Simulation summary

Task: estimate the PBE result for ScGaN2 in C2/m (on the lattice of ScInN2).
Answer: mean nearest-neighbour distance 2.211 angstrom and mean Ga-site bond distance (CN = 6) 2.288 angstrom

Task: estimate the MACE-MPA-0 (machine-learned potential) result for TlGaBi₂ in P4̄m2 (remark: doubtful).
Answer: bulk modulus B_0 34 GPa

Q: What does revPBE give for Pb2TiSnO6 in I4mm?
A: The effective mass of electrons is 0.33 m_e.

Task: estimate the PBE+U result for BaAg2V2O7 in I4/mmm.
Answer: net magnetization 0.00 μB per atom

Q: What does HSE06 give for K₂TaNbO₆ in R3m?
A: The calculated lowest direct bandgap is 3.591 eV.

Task: estimate the PBEsol result for ZnGeS₂ in R3̄m.
Answer: a 3.690 angstrom, c 17.77 angstrom, volumetric mass density 4.806 g/cm³ and mean nearest-neighbour distance 2.567 angstrom

Q: What does rev-vdW-DF2 give for η2-AlCu?
A: The density of states within about 0.2 eV of the Fermi energy is 0.196 states/eV per atom.

Q: What does LDA (VWN) give for HfPtS4 in P2/m?
A: The calculated energy gap is 0.55 eV.

Task: estimate the PBE result for LaOI in P4/nmm.
Answer: calculated energy gap 3.17 eV
In the lab, it shows an optical gap of 4.82 eV (powder, diffuse reflectance edge).

Q: What does PBEsol give for WZ InP?
A: The elastic Debye temperature θ_D is 291.9 K.
When InP (zincblende, F-43m) is measured, the Debye temperature is 424 K (200 K, calorimetric).

Task: estimate the PBEsol result for ScAl₇N₈ in Cm.
Answer: volumetric mass density 3.300 g/cm³, mean nearest-neighbour distance 1.898 angstrom, a 9.992 angstrom, b-axis length 6.346 angstrom, c 5.490 angstrom and β angle of the conventional unit cell 90.06 degrees

Q: What does PET-OMat-S (machine-learned potential) give for GeIn₂S₂Te₂ in Imm2?
A: The volume is 27.0 Å³ per atom.

Task: estimate the PBE result for a two-dimensional crystal of Hf₂TiSnS₈.
Answer: electron affinity χ 5.65 eV

Q: What does WC give for VTiCN in R3m (+2.4% uniaxial strain along [0001])?
A: The density of states within about 0.2 eV of the Fermi energy is 0.425 states/eV per atom and the average v_F is 4.123 10⁵ m/s.

Task: estimate the LAK result for Ta₂C₃ in Pnma (at the lattice parameters of Ta₂N₃).
Answer: density of states within about 0.4 eV of the Fermi energy 0.360 states/eV per atom

Q: What does PBEsol give for a two-dimensional crystal of TiSnF₈ (-1% in-plane biaxial strain)?
A: The electron affinity χ is 6.55 eV.

Q: What does PET-OMat-S+D3(BJ) (machine-learned potential) give for K₂AgInF₆ in Fm3̄m (remark: without LO-TO splitting)?
A: The highest phonon wavenumber at q = 0 (without LO–TO splitting) is 495 1/cm.

Q: What does PET-OMat-S (machine-learned potential) give for Hf₂TaSe₆ in P3̄m1 (remark: doubtful: it includes the strain energy of another functional's geometry)?
A: The formation energy per atom is -1.12 eV atom⁻¹.

Q: What does r2SCAN give for TiZr₃O₈ in I4/mmm?
A: The formation energy per atom is -3.50 eV atom⁻¹.

Task: estimate the SevenNet-0 (machine-learned potential) result for Al₂PAs in R3m (at the lattice parameters of Ga₂PAs).
Answer: shear modulus (VRH average) 35.69 GPa, VRH Young's modulus 92.71 GPa, second-order elastic constant C11 130.5 GPa, second-order elastic constant C12 54.01 GPa, second-order elastic constant C13 47.02 GPa and second-order elastic constant C33 133.8 GPa

Q: What does PBEsol give for K3Ta2NbO9 in P4/mmm (-1% biaxial strain in the (110) plane)?
A: The (110) out-of-plane strain is 0.671 %.

Task: estimate the HSE06 result for NaMgAs in P4/nmm.
Answer: calculated lowest direct bandgap 1.811 eV

Q: What does PET-OMAD-S+D3(BJ) (machine-learned potential) give for 1T-SnS₂ (+3% biaxial (0001) strain at constant perpendicular cell length)?
A: The elastic strain energy is 18.81 meV/atom and the average in-plane stress (σ_xx + σ_yy)/2 (tensile > 0) is 4.460 GPa.

Task: estimate the AM05 result for TaSbO₅ in P2/m (biaxial ε_∥ = +1.6%, (001) plane).
Answer: calculated lowest direct bandgap 0.861 eV